We ran DFT (PBEsol) on Pt2GaSb (Pmn21) (+1.2% biaxial strain in the (001) plane) and found that its density of states within about 0.2 eV of the Fermi energy is 0.263 states/eV per atom, its strain-induced change in total energy is 2.873 meV/atom and its avg. in-plane stress (+ = tension) is 2.174 GPa.
When GeSi2N4 (P2_1/m, monoclinic) ((001) biaxial strain, ε = +2%) is calculated with HSE06@PBE, the computed Eg^dir is 4.948 eV.
When MgNiCr4O8 (F-43m) (+2.4% biaxial strain in the (111) plane) is calculated with rigid-ion Morse (force field), the strain-induced change in total energy is 12.19 meV/atom and the avg. in-plane stress (+ = tension) is 7.506 GPa.
We ran DFT-LDA on ZnO (P42/mnm) (at 1.5 GPa) (remark: without LO-TO splitting) and found that its maximum zone-center phonon frequency (no LO-TO splitting) is 626 cm^-1. When ZnO (P63mc) is measured, the highest zone-centre phonon is 552 cm⁻¹ (the silent B1 mode, at 10 K, by inelastic neutron scattering, on a single crystal).
When RbLaS2 (R-3m) (-1.2% biaxial strain in the (10-10) plane) is calculated with r2SCAN meta-GGA, the lattice parameter c is 22.69 Å, the density ρ is 3.940 g/cm3, the mean NN distance is 3.021 Å, the shortest La–neighbor distance in the first coordination shell is 2.909 Å, the longest La–X distance (X = first-shell neighbor) is 2.925 Å and the (10-10) out-of-plane strain is 0.784 %. In the lab, unstrained RbLaS2 (R-3m) shows a = 4.292, c = 22.89 Å (Guinier powder diffraction).
When magnesium tin nitride (R3m, rhombohedral) (constrained to the MgGeN2 lattice) is calculated with DFT-LDA (remark: without LO-TO splitting), the maximum zone-center phonon frequency (no LO-TO splitting) is 788 cm^-1.
When LiAlTi2O6 (P4/mmm, tetragonal) (constrained to the LiAlZr2O6 lattice) is calculated with r2SCAN meta-GGA, the computed Eg is 1.08 eV.
We ran DFT (PBE) on PdNi7Si8 (Pm, monoclinic) ((010) biaxial strain, ε = +1%) and found that its computed Eg is 0.00 eV.